Computed values

MgZn₅Te₆ (No. 25) by PET-OMAD-S (machine-learned potential) -> volume per atom 29 Å³ per atom
rock-salt InN (Fm-3m), on the lattice of ScN by LDA -> bulk elastic modulus 340 GPa [experiment: unstrained InN (Fm-3m): bulk modulus = 170 GPa]
PbZrN2 (P3m1) by PBE+D3(BJ) -> conduction-band effective mass 0.38 m_e
FeCoNi₂ (No. 25) by WC (remark: doubtful: it includes the strain energy of another functional's geometry) -> formation energy -0.1 eV per atom